Computed values

Within GFN1-xTB (tight binding), Ga₃P₂As (space group I-4m2, no. 119) is found to have an atomic volume of 22.9 Å3/atom.
Within PBEsol+D3, SrGaSiH (space group P3m1, no. 156) is found to have an atomic volume of 17.9 Å3/atom. When it is measured, the volume is 19.00 Å³/atom (diffraction).
TiTa2Ru3 (space group P4/mmm) was studied in GGA-PBEsol, where its enthalpy of formation equals -0.45 eV per atom.
Within GGA-PBEsol, fcc Li is found to have a length of lattice vector a of 4.320 Å, a D_calc of 0.572 g/cm^3, a mean nearest-neighbor separation of 3.055 Å and an average bond length from Li to its 12 closest atoms of 3.055 Å. In the lab, Li (Fm-3m) shows a = 4.388 Å (γ, fcc, cold-worked, below -201 C) and a density of 0.5445 g/cm³ (ccp, 78 K).
L12 ScGa₃ was studied in GGA-PBE, where its atomic volume equals 17.5 Å3/atom. In the lab, ScGa3 (Pm-3m) shows a volume of 17.17 Å³/atom (diffraction).
OsSi (space group Pm-3m, no. 221) was studied in MS2, where its calculated energy band gap equals 0.00 eV. Measurements on OsSi (P213) find a band gap of 0.34 eV (direct).
Within r²SCAN, ordered Sc₀.₅Al₀.₅N (space group P4/nmm, no. 129) is found to have an enthalpy of formation of -1.75 eV per atom.
Within optB88-vdW, InAl2N3 (space group I-4m2) (-1.5% biaxial strain in the (001) plane) is found to have a conduction-band effective mass of 0.22 mₑ.